Simulation summary

In the lab, O2Si (P41212) at ambient pressure shows a C33 of 42.4 GPa (single crystal, Brillouin scattering). In the lab, O2Si (P43212) at ambient pressure shows a C44 of 67.2 GPa (Brillouin scattering) and a Poisson's ratio of -0.164 (Hill average of Brillouin-scattering elastic constants). In the lab, O2Si (amorphous) at ambient pressure shows a longitudinal speed of sound of 5.95 km/s. In the lab, O2Si (amorphous, fused quartz) at ambient pressure shows a transverse speed of sound of 3765 m/s (293 K). In the lab, O2Si (α-cristobalite, P41212) at ambient pressure shows a Debye temperature of 475 K (calorimetric, low-temperature limit, approximate). According to GGA-PBEsol, alpha-cristobalite O2Si (P = 3 GPa) has an elastic constant C33 of 53.87 GPa, an elastic constant C44 of 67.72 GPa, a Poisson's ratio (Hill average) of -0.007, a longitudinal speed of sound in a polycrystal of 5.384 km/s, a transverse speed of sound in a polycrystal of 3.820 km/s and an elastic Debye temperature of 530.0 K.

According to GGA-PBEsol, AlGaP2 (P-4m2) has an elastic constant C33 of 131.1 GPa, an elastic constant C44 of 62.84 GPa, a Poisson's ratio (Hill average) of 0.259, a Vickers hardness (empirical estimate) of 7.427 GPa, a longitudinal speed of sound in a polycrystal of 6.830 km/s and a transverse speed of sound in a polycrystal of 3.894 km/s.